r2SCAN gives Cs4Rb2O in P21/m a ρ of 1.89 g/cm3, an energy relative to the most stable decomposition products of 32 meV/atom, an atomization energy per atom of 1.49 eV per atom and a Fermi-level density of states of 0.56 per eV per atom.
r2SCAN gives the (20-21) surface of YCdPb in P-62m a specific surface energy of 0.60 J/m2.
r2SCAN gives tetragonal MgHgTe2 in I-42d, no. 122 a high-frequency dielectric constant ε∞ (r2SCAN) of 7.62.
r2SCAN gives rhombohedral Bi6SeO12 in R-3, no. 148 a ρ of 8.81 g/cm3, an energy relative to the most stable decomposition products of 103 meV/atom and an atomization energy per atom of 3.77 eV per atom.
Boltzmann equation in r2SCAN+rVV10 gives orthorhombic AgMg2GaS4 in Pmn21, no. 31 (temperature: 300) a directionally averaged lattice thermal conductivity κL at room temperature from the r2SCAN phonon BTE of 2.68 W/m·K, a 300 K lattice thermal conductivity (LTC) in the lowest-κ direction from r2SCAN Boltzmann transport calculations of 2.64 W/m·K, an anisotropy factor κ_lat(max)/κ_lat(min) at room temperature from the BTE with the r2SCAN meta-GGA of 1.04, a r2SCAN BTE mode-averaged phonon linewidth normalized by frequency at room temperature of 2.02 % and an off-diagonal fraction κOD/κL at room temperature (BTE, r2SCAN) of 6.11 %.
r2SCAN+rVV10 predicts that rhombohedral Ho6WO12 in R-3, no. 148 has a cell volume per atom of 13.1 A^3/atom. In the lab, Ho6WO12 (R-3) shows a volume of 13.48 Å³/atom (diffraction).
r2SCAN predicts that monoclinic MgGaF5 (10-1) in C2/c, no. 15 has a specific surface energy of 0.61 J/m2.
an optimally tuned hybrid (PBE-based) gives tetragonal HgZn3Te4 in I-42m, no. 121 an optimally tuned αSR of 31.1 % and a Wannier spread Ω of the orbital used for tuning of 4.17 Å².